Simulation summary

According to HSE06 hybrid DFT, the (11-20) surface of trigonal ordered Mg0.5Zn0.5O (#156) (8.2-Å-thick slab) has a theoretical minimum vertical band gap of 3.802 eV. In experiments on Mg0.5Zn0.5O (alloy, P63mc), the band gap is 4.5 eV (film). At the MS2 level, the (11-20) surface of SiSn (P63mc) (6.3 Å film, hydrogen-capped) shows a theoretical minimum vertical band gap of 2.667 eV. At the HSE06@PBE level, the (001) surface of rock-salt AgCl (11.2-Å-thick slab) shows a theoretical minimum vertical band gap of 3.783 eV. In the lab, bulk AgCl (Fm-3m) shows a smallest direct gap of 5.1 eV (roughly, at an unstated temperature, from the absorption edge). According to DFT (PBE), rhombohedral ScAgS2 (#160) has a theoretical minimum vertical band gap of 1.890 eV. At the revTPSS level, alpha-NaS (P-62m) shows a theoretical minimum vertical band gap of 1.933 eV. According to DFT-LDA, a thin film exposing the (110) face of SrCa2F6 (approximately 10 Å thick, {111} in cubic notation, with bromine replacing the outermost fluorine) has a theoretical minimum vertical band gap of 3.889 eV. According to HSE06@PBE, the (110) surface of cubic CaSO4 (#216) (9.1-Å-thick slab) has a theoretical minimum vertical band gap of 5.768 eV. According to PBE+D3(BJ), monoclinic ordered WS1.2Se0.8 (#8) has a theoretical minimum vertical band gap of 1.623 eV.